Simulation summary

Rb2OsBr6 [Fm-3m, cubic], (111) face, 17.9-Å-thick slab / WC / average DOS within approximately ±0.2 eV of the Fermi level 0.574 states/eV per atom / electron spin polarization in an energy window around EF -98.33 % / maximum atom-resolved spin moment 1.303 Bohr magnetons
TiCoCu2 [Pmmm], (110) surface, 4.3 Å film / LDA (remark: doubtful: it includes the strain energy of another functional's geometry) / surface energy per unit area 2.09 J/m2
NbW2MoS8 [P-6m2], Sb substituting for S (site 4 of 4), 3.12% Sb / r²SCAN+D3(BJ) / lattice parameter a 3.192 Å / c 25.11 Å / mean distance between the dopant and its 3 nearest neighbours 2.921 Å / atomic volume change ΔΩ/Ω0 1.192 %
WTiC2 [R-3m, rhombohedral], (10-10) face, 5.2-Å-thick slab / LDA / surface energy per unit area 3.77 J/m2
SrGaAl2As [P3m1, trigonal] / SevenNet-l3i5 (machine-learned potential) / lowest optical-branch frequency at the BZ center (negative for an imaginary mode) 68.12 1/cm
Hf5Co4Ni [P4/mmm, tetragonal], Sc_Hf center (site 3 of 3), doped with 20% scandium / RPBE / electron spin polarization in an energy window around EF 4.82 %
calcium iodide (CaI2) [P-3m1, trigonal] / PBEsol+D3(BJ) / mean atomic volume 35.2 Å3/atom
PdNiGeSi [Pmn21], (100) surface, 5.2 Å film / PW91 / computed bandgap energy 0.00 eV
ordered Hf0.5Zr0.25Ti0.25N [R3m, rhombohedral] / PBEsol / average DOS within approximately ±0.4 eV of the Fermi level 0.324 states/eV per atom
CoNiAl2 [P21, monoclinic], (001) face, 4.6-Å-thick slab / r²SCAN / work function φ 4.23 eV
ZrO2 [P42/nmc], (100) surface, 5.4 Å film / HSE06@PBE / computed minimum direct band gap 4.412 eV [observed: ZrO2 (tetragonal, P42/nmc): smallest direct gap = 5.87 eV (film, nanostructure, 5 nm layers in Al2O3 nanolaminate, Al2O3 absorption subtracted, optical transmission and reflection)]
MoReS2Se2 [Cm, monoclinic], nanosheet, 2 monolayers / PBE+D3(BJ) / cleavage energy Ecl 0.60 J/m2
NiPtCd2Al8 [P2/m] / PBEsol / ΔHf -0.24 eV per atom
KZn2BO3Cl2 [R32, rhombohedral] / PBEsol / lattice parameter a 4.962 Å / c 25.93 Å [observed: a = 4.962, c = 26.386 Å (293 K, X-ray diffraction)]
NbWV2O8 [Cmm2, orthorhombic], Vac_V^{0} center (site 1 of 2), cell size N_atoms = 24 / PBEsol / average DOS within approximately ±0.4 eV of the Fermi level 0.380 states/eV per atom / electron spin polarization in an energy window around EF 64.64 % / cell spin magnetic moment 4.972 Bohr magnetons / maximum atom-resolved spin moment 1.454 Bohr magnetons
ordered Ta0.5Nb0.5C [R-3m, rhombohedral], (11-20) face, 6.3-Å-thick slab / PBE / surface energy per unit area 3.17 J/m2
HfO2 [P42/nmc], under +3% of biaxial strain in the (001) plane / GW (G₀W₀@PBE) / computed width of the largest electronic gap close to EF 5.623 eV / computed gap between the highest occupied and lowest unoccupied levels 5.623 eV [observed: unstrained HfO2 (phase not stated): band gap = 5.5 eV (bulk)]
B1 lead selenide / PBEsol / mean atomic volume 28.3 Å3/atom [observed: volume = 28.71 Å³/atom (diffraction)]
ordered AlAs0.2Sb0.8 [R3m, rhombohedral], (11-20) face, 6.4-Å-thick slab / PBE (remark: doubtful: it includes the strain energy of another functional's geometry) / surface energy per unit area 0.57 J/m2
PtMoO4 [Cmmm, orthorhombic], V_O^{0} center (next to 1 Mo and 2 Pt), 24-atom host supercell, chemical potentials taken from the elemental phases / PBEsol / formation energy 2.22 eV
Ga3Al3N5P [P3m1], Mg substituting for Al (site 2 of 3), 1 in 9 / PBEsol / energy of substitution 0.58 eV
TiSnSe [P3m1, trigonal] / PBEsol / average DOS within approximately ±0.2 eV of the Fermi level 0.595 states/eV per atom / ⟨vF⟩ 4.104 10⁵ m/s
Pb3GeSi8 [Cm, monoclinic] / PBEsol / volumetric mass density 5.216 g/cm^3 / average nearest-neighbour interatomic distance 2.435 Å / lattice parameter a 15.16 Å / b lattice parameter 4.070 Å / c 9.855 Å / angle β between the conventional lattice vectors a and c 105.9 °
C40 tantalum disilicide, (0001) face, 6.6-Å-thick slab / PBEsol / work function φ 4.28 eV [observed: TaSi2 (P6222): work function = 4.71 eV (298 K)]